Simulation summary

With DFT-r2SCAN, we obtain for MnNb₂O₆ (manganese niobate) (P4₂/mnm, #136) (remark: the magnetic order is undecided) a largest atomic magnetic moment of 4.06 μ_B, a saturation magnetic polarisation Js of 0.00 T and an energy change from FM to the most stable non-FM ordering of -0.6 meV per magnetic atom. With r2SCAN+rVV10, we obtain for TiTaTe₄ (P3̄1m, #162) a largest atomic magnetic moment of 0.09 μ_B, a saturation magnetic polarisation Js of 0.01 T, an abs((N_↑ − N_↓)/(N_↑ + N_↓)) at EF of 9 % and an energy change from FM to the most stable non-FM ordering of 0.0 meV per magnetic atom. Calculations on Ba₂NiTcO₆ (P6₃mc, #186) with r2SCAN+U yield a largest atomic magnetic moment of 1.66 μ_B, a saturation magnetic polarisation Js of 0.26 T and an energy change from FM to the most stable non-FM ordering of 9 meV per magnetic atom. Calculations on cubic double perovskite Ba₂FeReO₆ with DFT-r2SCAN yield a largest atomic magnetic moment of 3.72 μ_B, a saturation magnetic polarisation Js of 0.27 T, an abs((N_↑ − N_↓)/(N_↑ + N_↓)) at EF of 100 % and an energy change from FM to the most stable non-FM ordering of 58 meV per magnetic atom. As measured, Ba2FeReO6 (Fm-3m) has a saturation moment per atom of 0.304 μB (cubic double perovskite, polycrystal, low temperature). Calculations on Cs₂FeO(PO₄) (C222₁, #20) with r2SCAN+U yield a largest atomic magnetic moment of 3.71 μ_B, a saturation magnetic polarisation Js of 0.00 T and an energy change from FM to the most stable non-FM ordering of -217 meV per magnetic atom. With DFT-r2SCAN, we obtain for cubic quadruple perovskite PbMn₇O₁₂ a largest atomic magnetic moment of 3.36 μ_B, a saturation magnetic polarisation Js of 1.54 T, an abs((N_↑ − N_↓)/(N_↑ + N_↓)) at EF of 100 % and an energy change from FM to the most stable non-FM ordering of 44.3 meV per magnetic atom. In the lab, PbMn7O12 (R-3) shows an ordered moment of 3.64 μB (for Mn, the largest of three sites' main Fourier components, at 1.5 K, by neutron diffraction, on a powder). With DFT-PBE, we obtain for NiSO₄ (nickel sulfate) (Cmcm, #63) a largest atomic magnetic moment of 1.58 μ_B, a saturation magnetic polarisation Js of 0.00 T and an energy change from FM to the most stable non-FM ordering of -33 meV per magnetic atom. As measured, it has an ordered moment of 2.1 μB (CrVO4 type, for Ni, neutron diffraction). Calculations on Cr₂OF₅ (I4̄m2, #119) with r2SCAN+U (remark: the magnetic order is undecided) yield a largest atomic magnetic moment of 2.10 μ_B, a saturation magnetic polarisation Js of 0.46 T and an energy change from FM to the most stable non-FM ordering of -4 meV per magnetic atom. With DFT-r2SCAN, we obtain for Ni₂CoSiS₄ (C2, #5) a largest atomic magnetic moment of 2.14 μ_B, a saturation magnetic polarisation Js of 0.00 T and an energy change from FM to the most stable non-FM ordering of -2 meV per magnetic atom. Calculations on kotoite-type cobalt orthoborate with r2SCAN+U yield a largest atomic magnetic moment of 2.63 μ_B. With DFT-PBEsol, we obtain for CrFe₂AlB₄ (Pmmm, #47) a largest atomic magnetic moment of 1.11 μ_B, a saturation magnetic polarisation Js of 0.44 T, an abs((N_↑ − N_↓)/(N_↑ + N_↓)) at EF of 12 % and an energy change from FM to the most stable non-FM ordering of 16 meV per magnetic atom. With r2SCAN+U, we obtain for Cs₂AgNiF₆ (P4/mmm, #123) a largest atomic magnetic moment of 1.71 μ_B, a saturation magnetic polarisation Js of 0.00 T and an energy change from FM to the most stable non-FM ordering of -28 meV per magnetic atom. Calculations on KCo2Se2 (I4/mmm) with DFT-PBE yield a largest atomic magnetic moment of 0.94 μ_B, a saturation magnetic polarisation Js of 0.24 T, an abs((N_↑ − N_↓)/(N_↑ + N_↓)) at EF of 39 % and an energy change from FM to the most stable non-FM ordering of 8.7 meV per magnetic atom. Experimentally, KCo2Se2 (I4/mmm) has an ordered moment of 0.6 μB (for Co, give or take 0.1, at 3.5 K, by neutron diffraction, on a powder). Calculations on Fe2AsS3 (Pm) with DFT-r2SCAN yield a largest atomic magnetic moment of 1.00 μ_B, a saturation magnetic polarisation Js of 0.00 T, an abs((N_↑ − N_↓)/(N_↑ + N_↓)) at EF of 0.0 % and an energy change from FM to the most stable non-FM ordering of -6 meV per magnetic atom. Calculations on hexagonal FeNiGe with DFT-r2SCAN yield a largest atomic magnetic moment of 2.79 μ_B, a saturation magnetic polarisation Js of 0.00 T, an abs((N_↑ − N_↓)/(N_↑ + N_↓)) at EF of 0.0 % and an energy change from FM to the most stable non-FM ordering of -51 meV per magnetic atom. Calculations on Mn₂IrPt (Fm3̄m, #225) with DFT-PBE yield a largest atomic magnetic moment of 3.60 μ_B, a saturation magnetic polarisation Js of 0.00 T, an abs((N_↑ − N_↓)/(N_↑ + N_↓)) at EF of 0.0 % and an energy change from FM to the most stable non-FM ordering of -57 meV per magnetic atom.